Computed values

tetragonal BiY2O2 (I4/mmm, #139) / WC / D(E) averaged from about 0.2 eV below to about 0.2 eV above EF 0.123 states/eV per atom
cubic GaCuRhMg (F-43m, #216) / PET-OMAD-S (machine-learned potential) / G_Hill 25.25 GPa / Hill Young's modulus EH 71.16 GPa / c11 132.0 GPa / c12 129.2 GPa / c44 77.53 GPa / Poisson's ratio (Hill) 0.409
Ba2Zn4Bi3P (C222) / r2SCAN / atomic volume 26 Å3/atom
tetragonal Ni2PdPtSi2 (P4mm, #99) / PBEsol+DMFT / maximum PM-phase persistent d-shell moment 0.000 Bohr magnetons / highest instantaneous on-site magnetic moment of the d electrons 0.952 Bohr magnetons / m*/m_band 1.085
La2Ir2GeSi (P4mm) / PET-MAD-S 1.6 (machine-learned potential) / formation energy from the elements -0.9 eV/atom
tetragonal TiHfGe2O8 (I-4, #82), at 4 GPa / TPSSh / calculated lowest direct bandgap 3.787 eV
orthorhombic Ni2CuAl3 (Imma, #74) / r2SCAN / bulk modulus 136 GPa
tetragonal CuNa2PS4 (I-42m, #121) / evGW0@r2SCAN / calculated band-gap energy 2.8 eV
orthorhombic Zn2Mg2S3Te (Amm2, #38), -3.6% uniaxial strain along [010] / LDA / atomic volume 22 Å3/atom
tetragonal SrPt2SiAl (I-4m2, #119) / PBEsol / formation energy from the elements -0.9 eV/atom
monoclinic LiNaH4O2BrI (Pm, #6) / LDA (remark: doubtful: it includes the strain energy of another functional's geometry) / enthalpy of mixing ΔH_mix from the Pmm2 end members Li2H4O2BrI and Na2H4O2BrI -1.522 meV atom⁻¹
orthorhombic GeSn3Te3Se (Amm2, #38) / LAK (remark: doubtful: it includes the strain energy of another functional's geometry) / formation energy from the elements -0.1 eV/atom
cubic GaAuLaCa (F-43m, #216) / PET-OMat-S (machine-learned potential) / atomic volume 26 Å3/atom
orthorhombic FeB2 (Pnma, #62), at 15 GPa / PET-OMAD-S (machine-learned potential) / atomic volume 7 Å3/atom [lab value: FeB2 (P6/mmm) at ambient pressure: volume = 8.12 Å³/atom (diffraction)]
cubic InY3O (Pm-3m, #221), on the lattice of Y3AlO / PBEsol / D(E) averaged from about 0.2 eV below to about 0.2 eV above EF 0.518 states/eV per atom
La2HfZrGe2 (Immm) / r2SCAN+D3(BJ)-ATM+SOC / formation energy from the elements -0.7 eV/atom
tetragonal AlGaIn2N4 (P-42m, #111), -3% biaxial strain in the (001) plane / r2SCAN / atomic volume 13 Å3/atom
triclinic Rb2Sb2STe3 (P1, #1) / AM05 / calculated band-gap energy 1.2 eV
Cu2AlGaSTe3 (P1) / PBEsol (remark: doubtful) / ε(0) 13
monoclinic Mg3BeTe4 (Cm, #8), -1% uniaxial strain along [010] / PBEsol / lowest optical-branch frequency at the BZ center (negative for an imaginary mode) 36.13 1/cm / mean clamped-ion dielectric constant 6.167 / polarization-averaged long-wavelength refractive index 2.483
hexagonal Ag2B (P63/mmc, #194) / PBEsol / lowest optical-branch frequency at the BZ center (negative for an imaginary mode) 58.56 1/cm / phonon resistivity ρph perpendicular to c at room temperature 10.24 micro-ohm cm / c-axis electron-phonon resistivity at room temperature 13.28 micro-ohm cm / electron-phonon interaction constant lambda 0.485 / electronic mean free path ℓ at room temperature 9.028 nm
cubic MgCa3 (Pm-3m, #221) / r2SCAN / D(E) averaged from about 0.2 eV below to about 0.2 eV above EF 1.055 states/eV per atom
rhombohedral Ga3In2P3As2 (R3m, #160) / HISS / calculated lowest direct bandgap 1.314 eV
Tl2LiAgThO4 (Cm) / PBEsol / bulk modulus 36 GPa